DFT results

| Compound | Symmetry | Case | Theory | Remark | Result | experimental value |
|---|---|---|---|---|---|---|
| Sr2YSbO6 | P21/c | at 8 GPa | DFT-PBEsol | - | computed min. direct gap 4.454 eV | - |
| PdSe5 | C2/m | - | WC | doubtful: it includes the strain energy of another functional's geometry | formation energy -0.13 eV atom⁻¹ | - |
| Cu2In3Au2 | C2/m | - | DFT-HSE06 | - | computed band gap Eg 0.00 eV | - |
| HgZn3S4 | P-43m | P-42m order | DFT-HSE06 | - | ΔE relative to the P-43m configuration -0.001 meV/atom | - |
| FeGa2 | P4/mmm | - | DFT-r2SCAN | not the ground state; doubtful | ρ 7.356 g cm⁻³; average nearest-neighbor distance 2.432 Å; lattice parameter along the a axis 4.076 Å; c-axis length 2.653 Å; average distance from the Fe site to its 10 nearest neighbors 2.476 Å | - |
| NaCrF6 | Fm-3m | - | DFT-PBEsol | - | spin polarization P close to the Fermi level 100 %; maximum atom-resolved spin moment 0.972 μ_B | - |
| Pd3TeSSe4 | P3m1 | - | HSE06+D3(BJ) | - | density of states within about 0.2 eV of the Fermi energy 0.310 states/eV per atom | - |
| CaCuAs | I41md | - | DFT-PBEsol | - | density of states within about 0.2 eV of the Fermi energy 0.302 states/eV per atom | - |
| PbHgSe2 | Pmc21 | - | DFT (LDA) | - | orientationally averaged effective hole mass (harmonic average) 0.561 m_e | - |
| L10 VRh | - | at 3 GPa | SCAN | - | cell volume per atom 13.1 Å³/atom | VRh (P4/mmm) at ambient pressure: volume = 13.58 Å³/atom (diffraction) |
| Sc2LiAgSe4 | Ima2 | - | MACE-MPA-0+D3(BJ) (machine-learned potential) | - | formation energy -1.36 eV atom⁻¹ | - |
| LaCrSi | P4/nmm | - | MACE-MPA-0 (machine-learned potential) | without LO-TO splitting | top zone-centre optical mode 299 cm⁻¹ | - |
| C8H12N4 | P-1 | - | PBEsol+D3 | doubtful | me* 4.45 m_e | - |
| Ti6Ga2O | Fm-3m | - | DFT-PBEsol | - | cell volume per atom 14.4 Å³/atom | - |
| TaNb3N4 | Cm | - | DFT-PBEsol | - | formation energy -1.35 eV atom⁻¹ | - |
| PbSi5C3Ge3 | P3m1 | - | DFT (LDA) | - | density of states within about 0.4 eV of the Fermi energy 0.223 states/eV per atom | - |
| Sb2InSn | P4/mmm | - | PBEsol+D3(BJ)-ATM+SOC | doubtful: the k-mesh, or the interpolation on it, may be too coarse | density of states within about 0.2 eV of the Fermi energy 0.500 states/eV per atom; mean magnitude of the group velocity on the Fermi surface 8.297 10⁵ m/s | - |
| InAu2Sb | P4/mmm | - | DFT (LDA) | - | density of states within about 0.2 eV of the Fermi energy 0.407 states/eV per atom; mean magnitude of the group velocity on the Fermi surface 10.52 10⁵ m/s | - |
| HfTa3W4 | P4/mmm | - | TPSS | doubtful: it includes the strain energy of another functional's geometry | formation energy -0.02 eV atom⁻¹ | - |
| RhIn3 | P42/mnm | at 8 GPa | DFT-r2SCAN | - | lattice parameter along the a axis 6.903 Å; c-axis length 6.925 Å; ρ 9.004 g cm⁻³; average nearest-neighbor distance 2.604 Å; shortest In nearest-neighbour distance 2.598 Å; longest In bond length in the first coordination shell 2.707 Å | RhIn3 (P42/mnm) at ambient pressure: a = 6.983, c = 7.111 Å (single crystal, single-crystal XRD) |
| S2I | C2/m | - | PET-OMat-S+D3(BJ) (machine-learned potential) | - | cell volume per atom 26.4 Å³/atom | - |
| In2S2Te | R3m | - | optB88-vdW | - | density of states within about 0.2 eV of the Fermi energy 0.287 states/eV per atom | - |
| W5Al | C2/m | - | DFT-r2SCAN | - | average distance from the W site to its 14 nearest neighbors 2.912 Å | - |
| Cs3NaTe4 | Immm | - | PET-OMAD-S (machine-learned potential) | without LO-TO splitting | top zone-centre optical mode 214 cm⁻¹ | - |
| Sc6C2N | C2/m | - | DFT-r2SCAN | - | cell volume per atom 17.1 Å³/atom | - |
| TiCo7 | P-6m2 | -0.75% biaxial strain in the (0001) plane | MEAM (force field) | - | cell volume per atom 11.3 Å³/atom | - |
| Ti6Al2P | P-62m | - | PET-OMat-S (machine-learned potential) | - | formation energy -0.56 eV atom⁻¹ | - |
| Hg2Zn3S4Se | I-4m2 | - | DFT-r2SCAN | - | orientationally averaged effective hole mass (harmonic average) 0.257 m_e | - |
| CoSi2 | C2/m | - | DFT-PBEsol | - | bulk modulus B 176 GPa | CoSi2 (Fm-3m): bulk modulus = 158 GPa (298 K, 660 Å film on Si(100), from fitted C11 and C12, Brillouin scattering) |
| AgAu4Sn | F-43m | - | DFT (LDA) | - | lowest ω_opt(Γ) (< 0 if imaginary) -64.23 cm⁻¹ | - |
| Sn2GeS6 | R-3 | - | DFT-HSE06 | - | computed min. direct gap 2.202 eV | - |
| Hf2TiTe6 | C2/m | -2% biaxial strain in the (100) plane | HSE06+D3(BJ) | - | computed band gap Eg 0.00 eV | - |